First-principles data

Ti2CN (space group Cmc21) | r2SCAN meta-GGA (remark: doubtful: the average over energy may be far from the value at the Fermi level itself, and can even change the other way) | electronic DOS in a window of about ±0.2 eV centered on the Fermi energy 0.606 states/eV per atom
orthorhombic AlGa5As4Sb2 (space group Pmm2) | SCAN+rVV10 | electron effective mass 0.04 mₑ
YNi2Si2 (space group I4/mmm), +1% biaxial strain in the (110) plane | r2SCAN meta-GGA | min. optical phonon freq. at Γ (imag. as negative) 136.3 1/cm
trigonal GaTaZrC (space group P-3m1) | MACE-MPA-0 (machine-learned potential) (remark: without LO-TO splitting) | top zone-centre optical mode 516 1/cm
GaAsSe4 (space group P-42c) | EV93 | electron effective mass 1.00 mₑ
trigonal AlAgS2 (space group P3m1), ε_biax = +1.5% in the (11-20) plane, all other strains zero | GGA-PBEsol | average nearest-neighbor distance 2.415 Å | minimum first-shell distance around Ag 2.423 Å | longest Ag–X distance (X = first-shell neighbor) 2.706 Å
orthorhombic Zn6Pd3ZrHf2 (space group Imm2) | vdW-DF-cx (remark: doubtful: it includes the strain energy of another functional's geometry) | formation energy -0.44 eV/atom
wurtzite ZnS | DFT-LDA | average volume per atom 19.0 Å³/atom [measured: volume 19.81 Å³/atom (diffraction)]
rhombohedral PdV3Ti2 (space group R-3m) | GGA-PBEsol | B0 177 GPa
tetragonal Al3PAs2 (space group I-4m2) | PBEsol+D3 (remark: doubtful) | electron effective mass 0.31 mₑ
rhombohedral ordered Ge0.5Si5.5C (space group R3m), -2.4% uniaxial strain parallel to [0001] | HSE06 hybrid DFT | electronic DOS in a window of about ±0.4 eV centered on the Fermi energy 0.033 states/eV per atom | total energy per atom referenced to zero strain 7.832 meV/atom | σ (uniaxial, tension positive) -6.013 GPa
hexagonal Au3YB2 (space group P6/mmm), in the YIr3B2 lattice | HSE06 hybrid DFT | electronic DOS in a window of about ±0.2 eV centered on the Fermi energy 0.388 states/eV per atom
rhombohedral Sr2CsO6I (space group R3) | GGA-PBEsol | Voigt–Reuss–Hill shear modulus 21.19 GPa | E_VRH 56.98 GPa | elastic stiffness c11 104.7 GPa | elastic stiffness c12 51.50 GPa | elastic stiffness c13 45.07 GPa | elastic stiffness c33 70.49 GPa
monoclinic C4Te6 (space group P21/c) | evGW0@r2SCAN | calculated bandgap 1.14 eV
rhombohedral SnSc2S4 (space group R-3m), in the Sc2GeS4 lattice | r2SCAN+D3(BJ) (remark: without LO-TO splitting) | top zone-centre optical mode 381 1/cm
rhombohedral Al3FeTiZr (space group R3m) | PET-OMat-S (machine-learned potential) | elastic stiffness c44 76.18 GPa | polycrystalline Poisson's ratio ν (Hill average) 0.255 | isotropic aggregate VP 6.679 km/s | transverse acoustic velocity vT in polycrystalline form 3.830 km/s | elastic-constant Debye temperature TD 502.5 K